DFT results

formula & symmetry & case & experiment & theory & result \\
\hline
ordered Hf0.5Zr0.5TiAs & I4mm & As_Zr^0, calculated in a cell of 30 atoms & - & DFT (PBEsol) & average DOS within approximately ±0.4 eV of the Fermi level 0.603 states/eV per atom \\
Sn4AuNi & P4/mmm & - & - & DFT (PBEsol) & average DOS within approximately ±0.4 eV of the Fermi level 0.456 states/eV per atom \\
dititanium carbide & I41/amd & - & - & DFT-LDA & average DOS within approximately ±0.4 eV of the Fermi level 0.538 states/eV per atom \\
Hf2Sb & I4/mmm & - & - & r2SCAN meta-GGA & average DOS within approximately ±0.4 eV of the Fermi level 0.669 states/eV per atom \\
V3Ta2Hf2C7 & R3m & N_C (site 5 of 7), 14.3% N-doped & - & HSE06 hybrid DFT & average DOS within approximately ±0.4 eV of the Fermi level 0.268 states/eV per atom \\
ZrCu2Te3 & C2/m & P_Te (next to 2 Cu and 2 Zr), 1 in every 12 substituted & - & N12 & average DOS within approximately ±0.4 eV of the Fermi level 0.278 states/eV per atom \\
PdZr2Sb3 & P-4m2 & Ti_Zr, 25% Ti-doped & - & DFT (PBEsol) & average DOS within approximately ±0.4 eV of the Fermi level 0.590 states/eV per atom \\
Ag20Pd15Cu & Cm & - & - & r²SCAN+SOC & average DOS within approximately ±0.4 eV of the Fermi level 0.352 states/eV per atom \\
Y6Se2S3 & C2/m & - & - & DFT (PBEsol) & average DOS within approximately ±0.4 eV of the Fermi level 0.589 states/eV per atom \\
ZnPdSr6 & P-31c & Ag_Pd, 1 in every 4 substituted & - & DFT (PBEsol) & average DOS within approximately ±0.4 eV of the Fermi level 0.967 states/eV per atom \\
MgAgSe2O6 & C2/m & neutral O interstitial, 30-atom cell & - & DFT-LDA & average DOS within approximately ±0.4 eV of the Fermi level 0.204 states/eV per atom \\
ordered NbAs0.375P0.625 & Cmm2 & P_As^0 (site 1 of 2), calculated in a cell of 32 atoms & - & HSE06 hybrid DFT & average DOS within approximately ±0.4 eV of the Fermi level 0.162 states/eV per atom \\
CoZrSi3 & Cmmm & V_Co^0, calculated in a cell of 50 atoms & - & HSE06 hybrid DFT & average DOS within approximately ±0.4 eV of the Fermi level 0.228 states/eV per atom \\
Pt2Si & I4/mmm & Li substituting for Pt, 1 in 32 & - & HISS & average DOS within approximately ±0.4 eV of the Fermi level 0.215 states/eV per atom \\
SnFe3 & Fm-3m & - & SnFe3 (P63/mmc): ordered moment 2.2 μB (for Fe, saturation magnetisation) & DFT-LDA & average DOS within approximately ±0.4 eV of the Fermi level 0.928 states/eV per atom; spin polarization near E_F -37.04 %; largest single-site spin moment (m_max) 2.551 μB \\
ordered W0.875Mo0.125N & P2 & V_W^0 (site 4 of 4), calculated in a cell of 32 atoms & - & r²SCAN+SOC & average DOS within approximately ±0.4 eV of the Fermi level 0.439 states/eV per atom \\
Nb2Hf2C3 & P-1 & - & - & HSE12s & average DOS within approximately ±0.4 eV of the Fermi level 0.263 states/eV per atom \\
AlNb2C MAX phase & P63/mmc & Au_Al, 1 in every 8 substituted & - & DFT (PBEsol) & average DOS within approximately ±0.4 eV of the Fermi level 0.408 states/eV per atom \\
Mo2VReS8 & Cm & Sb substituting for S (site 6 of 8), 1 in 16 & - & TASK & average DOS within approximately ±0.4 eV of the Fermi level 0.247 states/eV per atom \\
ordered W0.5Mo4.5Ge2Si & P1 & V_Mo^0 (site 5 of 8), calculated in a cell of 32 atoms & - & DFT (PBEsol) & average DOS within approximately ±0.4 eV of the Fermi level 0.606 states/eV per atom \\
Al4Pd5Sc & P4/mmm & - & - & OFR2 & average DOS within approximately ±0.4 eV of the Fermi level 0.433 states/eV per atom \\
Pt2SnSi2 & P63/mmc & - & - & r²SCAN+SOC & average DOS within approximately ±0.4 eV of the Fermi level 0.276 states/eV per atom \\
iron(II) pyroborate & P-1 & V_O^0 (site 2 of 5), calculated in a cell of 36 atoms & - & SOGGA11 & average DOS within approximately ±0.4 eV of the Fermi level 0.307 states/eV per atom; spin polarization near E_F -85.69 %; net μ_spin per cell 31.93 μB; largest single-site spin moment (m_max) 3.712 μB \\
Ni2TiSi2 & I4/mmm & - & - & HSE06 hybrid DFT & average DOS within approximately ±0.4 eV of the Fermi level 0.484 states/eV per atom; G_Hill 62.41 GPa; Young's modulus E in the Hill approximation 168.1 GPa; C11 212.7 GPa; C12 154.7 GPa; C13 157.7 GPa \\
Sc8As4S3 & C2/m & In substituting for Sc (next to 3 As and 2 S), 6.25% In & - & DFT (PBEsol) & average DOS within approximately ±0.4 eV of the Fermi level 0.407 states/eV per atom \\
ZnTi & P4/mmm & Hf_Ti, 1 in every 16 substituted & - & r2SCAN meta-GGA & average DOS within approximately ±0.4 eV of the Fermi level 0.920 states/eV per atom \\
Sc3YGe8 & C222 & - & - & HISS & average DOS within approximately ±0.4 eV of the Fermi level 0.315 states/eV per atom \\
CuIr2Sc4Mg & R-3m & V_Sc^0 (next to 1 Cu, 4 Ir, 3 Mg and 6 Sc), calculated in a cell of 32 atoms & - & r²SCAN+SOC & average DOS within approximately ±0.4 eV of the Fermi level 0.610 states/eV per atom \\
AgPdPtMg & Pmmm & V_Pt^0, calculated in a cell of 32 atoms & - & r2SCAN meta-GGA & average DOS within approximately ±0.4 eV of the Fermi level 0.349 states/eV per atom \\
AlGa2Ni & P21/m & Al_Ni^0, calculated in a cell of 24 atoms & - & HSE06 hybrid DFT & average DOS within approximately ±0.4 eV of the Fermi level 0.256 states/eV per atom \\
CuRh4Hf5 & P4/mmm & - & - & DFT (PBEsol) & average DOS within approximately ±0.4 eV of the Fermi level 0.794 states/eV per atom \\
Al3Sc2SiGe & Cm & - & - & DFT-LDA & average DOS within approximately ±0.4 eV of the Fermi level 0.297 states/eV per atom \\